First-principles data

HSE06 run on ordered Zr0.5Ti0.5CuSi2 (P4mm, #99) finished: average volume per atom = 14.5 Å3/atom
PBEsol run on intermetallic Mg2YAg (F-43m, #216) finished: average volume per atom = 21.6 Å3/atom
PBEsol run on MgZn5S2Te4 (P3m1, #156), at p = 6 GPa finished: average volume per atom = 23.3 Å3/atom
r²SCAN run on intermetallic V3Sn (P4/mmm, #123) finished: average volume per atom = 15.1 Å3/atom; vs measured: V3Sn (Pm-3n): volume 14.99 Å³/atom (diffraction)
LDA run on AsSBr (P-1, #2) finished: average volume per atom = 23.0 Å3/atom
PBEsol run on WC-type NbN finished: average volume per atom = 10.7 Å3/atom; vs measured: volume 10.44 Å³/atom (diffraction)
HSE06 run on Au3Pd (P63/mmc) finished: average volume per atom = 16.9 Å3/atom
HSE06 run on ordered CsVTe0.5S0.5Se2 (P1, #1) finished: average volume per atom = 32.9 Å3/atom
PBEsol run on ordered Ga0.5Al0.5Sb (R3m, #160), (0001) plane strained biaxially by +1.2% finished: average volume per atom = 29.3 Å3/atom
r2SCAN+D3(BJ) run on magnesium scandium telluride (MgSc2Te4) (R-3m, #166) finished: average volume per atom = 28.8 Å3/atom
HSE06 run on intermetallic Au2AgZn (P4/mmm, #123) finished: average volume per atom = 16.7 Å3/atom
HSE06 run on LaLuSbTe (R3m, #160) finished: average volume per atom = 31.0 Å3/atom
r2SCAN+rVV10 run on 1T-HfSe2 finished: average volume per atom = 25.2 Å3/atom
MS2 run on intermetallic Rh7Pt (Fm-3m, #225) finished: average volume per atom = 13.6 Å3/atom
mBEEF run on CuPt-ordered GaAlAs2 (R3m) finished: average volume per atom = 22.9 Å3/atom
LDA run on intermetallic Mg2RhAl2In (C2/m, #12) finished: average volume per atom = 17.5 Å3/atom
HSE06 run on In2C3N6 (C2/m, #12), +1.5% strain applied along the [100] axis finished: average volume per atom = 11.7 Å3/atom
PBEsol run on wurtzite BeS (P63mc, #186) finished: average volume per atom = 14.2 Å3/atom
PBEsol+U run on sodium zinc gallium oxide (NaZn2GaO4) (I-42m, #121), (110) plane strained biaxially by +1% finished: average volume per atom = 11.8 Å3/atom
r2SCAN+D3(BJ)-ATM run on intermetallic Cu7Al (Fm-3m, #225) finished: average volume per atom = 11.6 Å3/atom
PET-MAD-S 1.6 (machine-learned potential) run on sodium gold chloride (Na4AuCl3) (Pm-3m, #221) finished: average volume per atom = 23.2 Å3/atom
PBEsol run on fergusonite YNbO4 (C2/c, #15) finished: average volume per atom = 12.1 Å3/atom; vs measured: volume 12.22 Å³/atom (diffraction)
rigid-ion Morse (force field) run on ordered ZrSi0.5Ge0.5O4 (I-4m2, #119) finished: average volume per atom = 11.4 Å3/atom
MACE-MPA-0 (machine-learned potential) run on copper iridium germanide (Cu3Ir4Ge2) (P-3m1, #164) finished: average volume per atom = 13.5 Å3/atom
LDA run on Cu (Fm-3m), +1% biaxial strain in the (110) plane finished: average volume per atom = 11.1 Å3/atom; vs measured: unstrained Cu (Fm-3m): volume 11.81 Å³/atom (diffraction)
SevenNet-0 (machine-learned potential) run on CdPb3Sn2S6 (Pm), at 1.5 GPa finished: average volume per atom = 24.9 Å3/atom
MACE-MPA-0 (machine-learned potential) run on silver zinc scandium selenide (AgZnScSe3) (Cm, #8) finished: average volume per atom = 26.7 Å3/atom
r2SCAN+SOC run on intermetallic Sr2Ag (Pnnm, #58), at p = 4 GPa finished: average volume per atom = 37.0 Å3/atom
r²SCAN run on intermetallic Ta8MnMo (P-1, #2), at p = 7.5 GPa finished: average volume per atom = 16.5 Å3/atom
PBEsol run on intermetallic Ti5Co (Cmmm, #65) finished: average volume per atom = 15.2 Å3/atom
PBEsol run on sodium beryllium phosphide (NaBeP) (P4/nmm, #129) finished: average volume per atom = 15.6 Å3/atom
PET-OMAD-S (machine-learned potential) run on beryllium zinc telluride (BeZn4Te5) (R3m, #160) finished: average volume per atom = 26.8 Å3/atom